[GGA-PBEsol] α-quartz GeO₂, -0.75% [11̄00] uniaxial strain: εs = 6.4; vs experiment: unstrained GeO2 (phase not stated): static permittivity 7.44 (in the basal plane, 298 K, infrared)
[PET-MAD-S 1.6+D3(BJ) (machine-learned potential)] wurtzite ZnTe [P6₃mc]: volume per atom = 28.0 Å3/atom; vs experiment: volume 27.59 Å³/atom (diffraction)
[r²SCAN] orthorhombic Sn₄GeSi₃ [Pmm2], +2.4% biaxial (010) strain at constant perpendicular cell length: ⟨dNN⟩ = 2.612 Å, smallest first-neighbour distance of tin = 2.631 Å, longest Sn–neighbour distance in the first coordination sphere = 2.824 Å
[MACE-MPA-0 (machine-learned potential)] In2ScBN4 [Cm]: lowest ω_opt(Γ) (< 0 if imaginary) = -528.2 cm-1
[GGA-PBEsol] orthorhombic SnWO₅ [Pmn2₁], external pressure of 3 GPa: computed direct band gap = 1.081 eV
[r2SCAN0] orthorhombic ScTaO₄ [Cmmm]: computed energy band gap = 5.21 eV
[r2SCAN+rVV10] hexagonal V₂SiN₂S₂ [P6̄m2], (0001) plane strained biaxially by -2.4%: strain energy = 23.52 meV per atom, average in-plane stress (tensile positive) = -14.20 GPa
[GGA-PBEsol] monoclinic TaNb₂VO₁₀ [Pm], -0.5% [100] uniaxial strain: strain energy = 0.303 meV per atom, σ_uniaxial (tensile > 0) = -1.138 GPa
[PBE+D3(BJ)] trigonal InGa₃S₄ [P3m1]: electron effective mass = 0.18 m_e
[GGA-PBE] FeCoPdNi [Pmm2]: density of states N(E) averaged over approximately EF ± 0.4 eV = 0.825 states/eV per atom, spin polarization near EF = -60.28 %, maximum site-projected spin moment = 3.079 μB
[GGA-PBE] cubic V₆Co₆B [Fd3̄m]: magnetization M = 0.00 μB/atom
[SevenNet-l3i5+D3(BJ) (machine-learned potential)] α-Ga₂O₃, external pressure of 3 GPa: volume per atom = 9.8 Å3/atom; vs experiment: Ga2O3 (C2/m) at ambient pressure: volume 10.44 Å³/atom (273 K, diffraction)
[revTPSS] SiSn [Cm], +1% biaxial strain in the (001) plane: volume per atom = 21.1 Å3/atom
[r²SCAN] TiSTe, ultrathin sheet, +1% uniaxial strain along the shortest lattice vector (remark: doubtful): E_vac − EF = 5.04 eV
[GGA-PBEsol] Al2TaNbO8 [P2]: volume per atom = 10.0 Å3/atom
[GGA-PBEsol] monoclinic NiZnGa₄ [C2/m], (001) plane strained biaxially by -1.5%: unit-cell edge length a = 6.982 Å, unit cell dimension b = 4.010 Å, lattice constant c = 7.256 Å, ρ = 6.977 g/cm³, ⟨dNN⟩ = 2.429 Å, smallest first-neighbour distance of zinc = 2.539 Å
[LDA] rhombohedral Li₂NbOsO₆ [R3], (0001) plane strained biaxially by -1.2%: computed energy band gap = 0.00 eV
[r²SCAN] monoclinic Zn₄SiS₆ [Cc] (remark: doubtful: it includes the strain energy of another functional's geometry): E_f = -0.85 eV per atom
[LDA] tetragonal Zr₃CN₂ [I4/mmm]: computed energy band gap = 0.00 eV
[HSE06+D3(BJ)] LuCuNBr [P3m1], on the lattice of LuCuNI: computed direct band gap = 3.385 eV
[GGA-PBEsol] ZnSnBr₆, ultrathin sheet, strained +4% along both in-plane axes: IP = 7.24 eV
[GGA-PBE] MgCo3Ni3Sn6 [Cmm2]: computed energy band gap = 0.00 eV
[GGA-PBEsol] trigonal Cd₂Mg₂S₃Se [P3m1]: directionally averaged hole effective mass (harmonic mean) = 0.469 m_e
[GGA-PBEsol] hexagonal TiGeC₂ [P6₃mc]: computed energy band gap = 1.33 eV
[LDA] In2GaAlN4 [Pm], -1% uniaxial strain along [010]: volume per atom = 12.9 Å3/atom
[GGA-PBEsol] cubic TiAl₃N₄ [P4̄3m]: computed energy band gap = 0.00 eV
[GGA-PBEsol] CuAu-ordered Ga₂AsSb [P4̄m2]: E_f = -0.19 eV per atom
[HSEsol] orthorhombic KLaCrO₄ [Cmmm], ordered Amm2 structure with 67% unlike-atom pairs: maximum site-projected spin moment = 2.723 μB
[SevenNet-0 (machine-learned potential)] Mn2CoNi [P2/m], -2.4% biaxial strain in the (001) plane: volume per atom = 10.3 Å3/atom
[PET-OMat-S (machine-learned potential)] trigonal Pb₃SSeTe [P3m1]: volume per atom = 30.7 Å3/atom
[PBE+D3(BJ)] hexagonal AlBP₂ [P6̄m2], at the lattice parameters of AlBAs₂: computed energy band gap = 0.00 eV
[r2SCAN+rVV10] AlGaSe2Te [R3m] (remark: doubtful: it includes the strain energy of another functional's geometry): E_f = -0.57 eV per atom